First-principles data

tetragonal O4PrV (I41/amd, no. 141); HSE06 (remark: 4f levels left out); calculated band gap: 4.6 eV; vs measured: band gap = 3.06 eV (optical absorption)
Nb5Pd (Cmmm); r2SCAN; V/N: 17 Å³/atom
ZnCo2HfO6 (P21); r2SCAN+U; V/N: 10 Å³/atom
AgCoF7Na2 (C2/c, no. 15); r2SCAN+U; net magnetic moment μ: 0.0 Bohr magnetons per atom
Hf2Ag3B3 (P-3m1); r2SCAN; formation energy per atom: -0.6 eV atom⁻¹
AuBiSe2 (C2/m, no. 12); r2SCAN+rVV10; V/N: 24 Å³/atom
OZn; r2SCAN; formation energy per atom: -1.6 eV atom⁻¹; vs measured: formation enthalpy = -348.3 kJ/mol (zincite, 298 K)
Ru2SeS3 (R-3); HSE06; calculated band gap: 1.4 eV
MoSn2Te5 (P3, no. 143); r2SCAN+rVV10; formation energy per atom: -0.2 eV atom⁻¹
Hg2InLiS4 (I-42m, no. 121), (001) face; r2SCAN+rVV10; surface formation energy: 0.3 J/m²
CaN2NiSn (Pm, no. 6); r2SCAN (remark: the magnetic order is undecided); largest local moment: 0.88 μB; saturation magnetisation μ_0M_s: 0.12 T; magnitude of the spin polarization at the Fermi level: 51 %; energy change from FM to the most stable non-FM ordering: 0.0 meV per magnetic atom
Fe2Mg2Se5 (C2/m, no. 12); r2SCAN+rVV10; crystal density: 4.42 g/cm³; ΔE vs. competing phases: 310 meV/atom; cohesive energy Ec: 3.55 eV atom⁻¹; total density of states (TDOS) at EF: 0.26 per eV per atom